Calculated properties

Crystal	Symmetry	System	experiment	Theory	Remark	Result
ordered In0.5GaAl0.5O3	R3, No. 146	Vac_Ga^{0} (site 2 of 2), supercell size: 40 atoms	-	DFT-PBE	-	total spin magnetic moment of the cell 3 Bohr magnetons; maximum atom-resolved spin moment 0.418 Bohr magnetons
Cs2O	R-3m	(11-20) surface, 8.5 Å film	-	PBE+D3(BJ)	doubtful: it includes the strain energy of another functional's geometry	surface formation energy 0.2 J m-2
vanadium digermanide (VGe2)	P6222, No. 180	(0001) surface, 4.4 Å thick film	-	DFT-PBEsol	-	theoretical band gap 0.0 eV
novgorodovaite (CaCH2O3Cl)	-	-	b = 7.38 Å (single crystal, 297 K, single-crystal X-ray diffraction, on the paper's own axes)	DFT-PBEsol	-	a-axis length 9.774 Å; lattice constant b 7.256 Å; length of lattice vector c 6.921 Å; crystallographic density Dx 2.471 g cm⁻³; average nearest-neighbor distance 1.412 Å; lattice parameter β (conventional cell) 131.1 degrees
MgZnSe2	P3m1	(11-20) surface, 6.2 Å film	-	PBE+D3(BJ)	-	theoretical Eg^dir 2.466 eV
ordered NaAgTe0.5Se0.5	P4mm, No. 99	-	-	PET-MAD-S 1.6 (machine-learned potential)	-	average volume per atom 24 Å³/atom
Ta2NbC3	C2/m, No. 12	-	-	DFT-PBEsol	-	average volume per atom 11 Å³/atom
mercury telluride (HgTe)	I-4m2, No. 119	(100) surface, 14.7 Å thick film	-	DFT-PBEsol	-	DOS near EF (about ±0.2 eV) 0.363 states/eV per atom
Ga2Al2SiO8	C2/m, No. 12	-	-	MACE-MPA-0+D3(BJ) (machine-learned potential)	-	enthalpy of formation -2.7 eV/atom
ordered ZnS0.6Se0.4(11-20) surface	R3m, No. 160	3.9 Å thick film	-	DFT-PBEsol	-	E_vac − E_CBM 3.2 eV
ordered Sn0.5Ge0.25Si0.25	P-4m2, No. 115	-	-	LAK	-	bulk modulus 54 GPa
rock-salt KCl	Fm-3m	(001) surface, 15.6 Å film	KCl (Fm-3m): ionisation energy 8.72 eV (photoelectric threshold)	AM05	-	ionization potential (IP) 6.2 eV
ordered Ge1.5Si1.5N4	R-3m, No. 166	Al_Si (6-fold site), 1 in every 6 substituted	-	DFT-PBEsol	doubtful: the moment doesn't fit the electron count, so bands are partly filled on this k-mesh	total spin magnetic moment of the cell 0.729 Bohr magnetons; maximum atom-resolved spin moment 0.047 Bohr magnetons
BiBr3	C2/m	sheet, 2 layers	-	HSE06@PBE	-	E_vac − E_CBM 4.0 eV
Ga2AlPAs2	P3m1	(11-20) surface, 5.9 Å film	-	HSE06@PBE	-	theoretical Eg^dir 1.184 eV
TaSi(0001) surface	P63/mmc, No. 194	4.9 Å thick film	-	DFT (LDA)	-	work function 5.0 eV
TiWO4(001) surface	P-421m, No. 113	11.6 Å thick film	-	DFT-r2SCAN	-	surface formation energy 1.7 J m-2
ordered InSb0.25P0.75	P-43m, No. 215	P_Sb^{0}, 32-atom supercell, referenced to the pure elements	-	SevenNet-l3i5 (machine-learned potential)	-	formation enthalpy -0.2 eV
LiCaP	P31m, No. 157	In_Li, 1 in every 9 substituted	-	DFT-r2SCAN	-	ΔE_sub 2.4 eV
ordered Hf0.5Ti0.5N	P4/mmm, No. 123	-	-	PET-OMAD-S (machine-learned potential)	-	average volume per atom 10 Å³/atom
FeCo2Ni(110) surface	P4/mmm, No. 123	3.5 Å thick film	-	DFT (LDA)	-	DOS near EF (about ±0.2 eV) 1.494 states/eV per atom; spin polarisation in the vicinity of the Fermi level -68.34 %; maximum atom-resolved spin moment 2.935 Bohr magnetons
ordered InP0.6As0.2Sb0.2(11-20) surface	R3m, No. 160	8.7 Å thick film	-	DFT-PBE	-	average nearest-neighbor distance 2.610 Å; extent of the slab's atomic coordinates along the surface normal 7.895 Å; separation of the closest pair of atoms 2.544 Å
Ru3IrO8	Pmmm, No. 47	-	-	DFT-PBE	-	a-axis length 3.142 Å; lattice constant b 6.400 Å; length of lattice vector c 6.401 Å
fcc iron(001) surface	Fm-3m, No. 225	14.0 Å thick film	Fe (γ, Fm-3m): work function 4.68 eV (photoelectric)	DFT-PBE	not the ground state	work function 4.7 eV